When 4H-SnS2 (P63mc) is calculated with r2SCAN+rVV10, the theoretical bandgap energy is 1.56 eV. In the lab, it shows a band gap of 2.22 eV (4-layer polytype, optical absorption).